C16H11ClO (P1, No. 1) by r²SCAN+rVV10 → volume 9.8 Å³/atom; vs experiment: volume 10.22 Å³/atom (100 K, diffraction)
W2MoGe6 (tungsten molybdenum germanide) (C222, No. 21) by vdW-DF2 → volume 17.0 Å³/atom
Ti3Ir2NiPb2Si (Amm2) by r²SCAN → volume 17.1 Å³/atom
FeAlSn intermetallic (I4mm, No. 107), biaxially strained by +1.5% in the (001) plane by SOGGA11 → volume 16.7 Å³/atom
HfZr2S3Se3 (R3, No. 146) by r²SCAN+D3(BJ) → volume 23.9 Å³/atom
Fe2Ni2OsIr7 (Cmm2) by PBEsol → volume 13.0 Å³/atom
Ba2CaAu (Pmmn), -2.4% biaxial strain in the (100) plane by PET-OMAD-S (machine-learned potential) → volume 41.1 Å³/atom
ordered Ta0.5Nb0.5 (Pmm2, No. 25) by PET-OMat-S (machine-learned potential) → volume 18.3 Å³/atom
Pb4Sn3S7 (Imm2) by HSE12 → volume 25.7 Å³/atom
CuIn3Sb2S2 (P-4m2) by PBEsol → volume 27.1 Å³/atom
Mg2ZrSnO6 (magnesium zirconium tin oxide) (R3, No. 146) by AM05 → volume 11.6 Å³/atom
Sc2AlNbO7 (scandium aluminum niobium oxide) (Cm, No. 8) by SevenNet-l3i5 (machine-learned potential) → volume 13.5 Å³/atom